DFT results

Formula, Symmetry, Method, Result, experiment
K3NaSn3Se8, #125, GGA-PBE, unit-cell edge length a 8.375 Å; lattice parameter c 13.920 Å, -
D022 TaAl3, I4/mmm, revPBE+D3, unit-cell edge length a 3.796 Å; lattice parameter c 8.415 Å, "a = 3.839, c = 8.535 Å (D022)"
EuBiW2O9, Pnma, B3LYP, unit-cell edge length a 32.794 Å; cell length b 5.733 Å; lattice parameter c 4.034 Å, "a = 32.295, b = 5.652, c = 3.985 Å (293 K, diffraction, on the paper's own axes)"
Tl2O, R-3m, GGA-PBEsol, unit-cell edge length a 3.507 Å; lattice parameter c 37.834 Å, "a = 3.516, c = 37.67 Å (trigonal)"
CrB-type scandium monosilicide, -, rev-vdW-DF2, unit-cell edge length a 3.973 Å; cell length b 9.865 Å; lattice parameter c 3.657 Å, "a = 3.988, b = 9.882, c = 3.659 Å (powder, experimental cell quoted from ICSD 42946, on the paper's own axes)"
zinc-blende manganese sulfide, -, GGA-PBE, unit-cell edge length a 5.476 Å, "a = 5.6 Å (zincblende, 298 K, red form)"
LuCo3B2, #191, vdW-DF3-opt2, unit-cell edge length a 4.908 Å; lattice parameter c 3.007 Å, "a = 4.959, c = 3.035 Å (298 K)"
CoF2, P42/mnm, vdW-DF-cx, unit-cell edge length a 4.646 Å; lattice parameter c 3.207 Å, "a = 4.7, c = 3.19 Å (rutile)"